LDA predicts that neutral $\mathrm{v_{In}}$ in InNi$_{4}$Y in #216 (24-site supercell) has a D(E) averaged from about 0.4 eV below to about 0.4 eV above E$_{F}$ of 0.856 states/eV per atom.
mBEEF gives $\mathrm{Bi_{Se}}$ in AgMgSe$_{2}$O$_{6}$ in #12 (substitution level 1/6) (remark: doubtful: the average over energy may be far from the value at the Fermi level itself, and can even change the other way) a D(E) averaged from about 0.4 eV below to about 0.4 eV above E$_{F}$ of 0.261 states/eV per atom.
BEEF-vdW gives a two-dimensional crystal of TiGeTe$_{4}$ in #36 (number of layers: 2) a calculated min. direct gap of 0.446 eV.
PET-OMAD-S (machine-learned potential) gives PbClBr in Pnma an average volume per atom of 27 Å³/atom.
r2SCAN gives Zn$_{7}$Cu$_{2}$La$_{3}$(100) surface in #12 (13.2 Å thick) a D(E) averaged from about 0.2 eV below to about 0.2 eV above E$_{F}$ of 0.582 states/eV per atom.
LAK predicts that AlY$_{4}$S$_{6}$ in #5 (remark: doubtful: it includes the strain energy of another functional's geometry) has a mixing energy relative to Al$_{5}$S$_{6}$ and Y$_{5}$S$_{6}$ in the C2/m structure of 71.74 meV/atom.
r2SCAN gives MoHfO$_{5}$ in #6 (remark: doubtful) a directional harmonic mean hole mass ⟨1/m$_{h}$*⟩⁻¹ of 2.788 m0.
HSE06 predicts that the (100) surface of Mg2Ru2P in P4/mbm (6.0 Å film) has a calculated band gap of 0.0 eV.
mBEEF predicts that a neutral Mg-on-Ni antisite in MgPrNi4 in F-43m (24-atom cell) (remark: doubtful: the cells may be in different spin or electronic states, so their differences needn't come from the stated change) has a D(E) averaged from about 0.4 eV below to about 0.4 eV above E$_{F}$ of 0.924 states/eV per atom and a DOS spin polarization near E$_{F}$ of 56.51 %.
HSE06 gives HfLa$_{2}$MgO$_{6}$ in #148 an electron band mass of 1.51 m0.
r2SCAN predicts that neutral $\mathrm{v_{Pt}}$ in AlPtO$_{4}$ in #109 (24-atom supercell, referenced to the pure elements) has an E$_{form}$ of 8.8 eV.
PBEsol+D3 predicts that ZnCd$_{2}$Se$_{3}$(11$\bar{2}$0) surface in #156 (4.2 Å thick) has a calculated band gap of 2.0 eV. In experiments on bulk ZnCd2Se3 (alloy, P63mc), the band gap is 1.99 eV (295 K, photoluminescence).
r2SCAN gives AuY$_{2}$P$_{2}$O(110) surface in #12 (11.5 Å thick) a calculated band gap of 0.4 eV.
LDA predicts that Ga$_{2}$PtRh$_{2}$IrMn$_{2}$ in #115 has a D(E) averaged from about 0.4 eV below to about 0.4 eV above E$_{F}$ of 0.462 states/eV per atom, a DOS spin polarization near E$_{F}$ of 27.88 % and a maximum spin magnetic moment on a single atom of 3.465 μB.
PBEsol gives Al$_{3}$Ta$_{4}$ in #191 a D(E) averaged from about 0.4 eV below to about 0.4 eV above E$_{F}$ of 0.749 states/eV per atom.
r²SCAN+D3(BJ) gives a two-dimensional crystal of GaTeSiAs in #156 (number of layers: 3) (remark: doubtful) an electron affinity χ of 4.8 eV.